Computed values

* MgZn2O3 (C2/m), +1.5% biaxial strain in the (001) plane: MACE-MPA-0 (machine-learned potential) atomic volume 10.2 Å³ per atom
* Fe2P-type BaCl₂, [112̄0] axis strained uniaxially by -1%: GGA-PBEsol atomic volume 28.0 Å³ per atom; vs experimental value: unstrained BaCl2 (Fm-3m): volume 32.95 Å³/atom (diffraction)
* delta-HfN: r²SCAN atomic volume 11.5 Å³ per atom; vs experimental value: volume 11.53 Å³/atom (diffraction)
* PbSe (Pm3̄m): GFN1-xTB (tight binding) atomic volume 22.7 Å³ per atom; vs experimental value: PbSe (Fm-3m): volume 28.67 Å³/atom (298 K, diffraction)
* ZrHfSc₄Ba₂O₁₂ (Pm), external pressure of 4 GPa: GGA-PBEsol atomic volume 12.2 Å³ per atom
* ScPO4 (I-4): r²SCAN atomic volume 21.7 Å³ per atom; vs experimental value: ScPO4 (I41/amd): volume 10.50 Å³/atom (diffraction)
* Ti₃NbO₈ (P2/m): PET-OMat-S (machine-learned potential) atomic volume 11.1 Å³ per atom
* tetragonal perovskite TiBaO₃: rigid-ion Morse (force field) (remark: doubtful) atomic volume 12.8 Å³ per atom; vs experimental value: volume 12.86 Å³/atom (diffraction)
* CSi₃O₈ (Fmm2): GGA-PBE atomic volume 15.9 Å³ per atom
* LaPdRuSn2 (I-4m2), -0.8% uniaxial strain along [001]: PET-OMAD-S (machine-learned potential) atomic volume 21.8 Å³ per atom
* SnAl₂CaO₆ (R32), external pressure of 10 GPa: CHGNet 0.3.0+D3(BJ) (machine-learned potential) atomic volume 9.6 Å³ per atom
* Mg₄GeSiO₈ (F4̄3m): GGA-PBEsol atomic volume 9.7 Å³ per atom